First-principles data

| Compound | Symmetry | Case | Theory | Remark | Result | expt. |
|---|---|---|---|---|---|---|
| Hf2Zr3P2Te4 | R-3m | - | r2SCAN+rVV10 | - | magnetic moment 0.00 μB per atom | - |
| BeSO4 | I-4 | - | r2SCAN+rVV10 | - | density 2.58 g/cm³; energy above competing phases -174 meV/atom; cohesive energy 5.08 eV/atom | density = 2.5 g/cm³ (tetragonal, 298 K) |
| β-NiO(OH) | - | - | r2SCAN | - | formation energy -1.06 eV per atom | NiO(OH) (phase not stated): formation enthalpy = -391.2 kJ/mol, or -1.014 eV/atom (298 K) |
| Cs2 O3 Ti1 | No. 63 | - | r2SCANh | - | formation energy -2.62 eV per atom | - |
| Cd1 F4 Fe1 | No. 13 | start: HSE06 | spin-polarised G0W0 from HSE06 (with PBE+U's spin-orbit coupling added) | - | band gap by G0W0 from HSE06 with spin-orbit coupling 3.94 eV; splitting of the conduction edge between the spins by G0W0 from HSE06 with spin-orbit coupling 0.00 eV; margin from the conduction edge up to the lowest empty d level by G0W0 from HSE06 with spin-orbit coupling 2.59 eV | - |
| Li5 Lu1 Nd4 S8 Se2 | No. 166 | - | r2SCAN | - | formation energy -2.01 eV per atom | - |
| Cl3 Cs1 Li2 | No. 115 | - | r2SCAN+rVV10 | - | formation energy -2.17 eV per atom | - |
| Ni2Ga2Sn | P-3m1 | - | PBE | - | density 7.86 g/cm³; energy above competing phases 84 meV/atom; cohesive energy 3.84 eV/atom; states at Fermi level 0.27 per eV per atom | - |
| B6 Ir8 Lu3 | No. 69 | - | r2SCAN | - | density 15.63 g/cm³; energy above competing phases -34 meV/atom; cohesive energy 7.08 eV/atom; states at Fermi level 0.18 per eV per atom | - |
| Cd1 Cl1 F1 | No. 198 | species: Cl2, start: crystal | r2SCAN | - | mass that the first step gives off as Cl2 21.2 % | - |
| K1 Mn4 Sb3 | No. 123 | - | r2SCAN | - | formation energy -0.34 eV per atom | - |
| PbFCl-type SrIF | - | - | HSE06 | - | calculated band gap 5.49 eV | - |
| Co5Ru3P4 | Pm | - | r2SCAN+rVV10 | - | volume 11.3 Å³ per atom | - |
| CuSn2P2 | R-3m | - | rev-vdW-DF2 | - | density 5.97 g/cm³; states at Fermi level 0.402 per eV per atom | - |
| EuPt2Sb | P63/mmc | - | r2SCAN | - | magnetic moment 1.70 μB per atom | - |
| RbAuBr3 | C2/m | - | PBE0 | - | magnetic moment 0.00 μB per atom | - |
| Be2 Gd1 | No. 227 | - | r2SCAN+rVV10 | - | density 6.39 g/cm³; energy above competing phases 228 meV/atom; cohesive energy 3.93 eV/atom; states at Fermi level 0.36 per eV per atom | - |
| Ca1 Cu4 Mg1 O8 | No. 82 | - | PBEsol | - | formation energy -1.26 eV per atom | - |
| Al1 Ge2 O6 Rb1 | No. 63 | - | r2SCAN+rVV10 | - | volume 14.1 Å³ per atom | - |
| ScSbO4 | Cmmm | - | PBE | - | magnetic moment 0.00 μB per atom | - |
| In6 Sb1 Sm1 | No. 63 | - | r2SCAN | - | density 7.31 g/cm³; states at Fermi level 0.44 per eV per atom | - |
| Gd5 In4 Pt2 | No. 55 | - | r2SCAN | - | volume 24.9 Å³ per atom | - |
| Eu1 H2 O5 P2 | No. 38 | - | r2SCAN+rVV10 | the magnetic order is undecided | magnetic moment 0.70 μB per atom | - |
| BeF2 | P41212 | - | r2SCAN+rVV10 | - | volume 10.8 Å³ per atom | BeF2 (P6222): volume = 12.43 Å³/atom (diffraction) |